When HgZn$_{3}$S$_{3}$Te in P3m1, #156 is calculated with PET-MAD-S 1.6+D3(BJ) (machine-learned potential), the volume is 22.9 Å³/atom.
We ran GGA-PBEsol on SnHg$_{5}$S$_{6}$ in P2/m, #10 and found that its volume is 20.7 Å³/atom.
As measured, CB4Cl6O (R3m) at ambient pressure has a volume of 22.69 Å³/atom (292 K, diffraction). When CB$_{4}$Cl$_{6}$O in R3m, #160 (at 1.5 GPa) is calculated with HSE06+D3, the volume is 19.9 Å³/atom.
We ran GGA-PBEsol on Be$_{3}$HgS$_{4}$ in P$\bar{4}$3m, #215 and found that its volume is 16.8 Å³/atom.
When Rb$_{3}$ClBr$_{2}$ in P$\bar{3}$m1, #164 is calculated with HSEsol+SOC, the volume is 38.3 Å³/atom.
We ran GGA-PBEsol on Nb$_{2}$MoPt in P4/mmm, #123 and found that its volume is 16.3 Å³/atom.
When NbWMoSe6 in Cm (-3% biaxial strain in the (010) plane) is calculated with r2SCAN+D3(BJ), the volume is 19.8 Å³/atom.
When MgPd$_{6}$Ga in P4/mmm, #123 is calculated with HSE, the volume is 15.0 Å³/atom.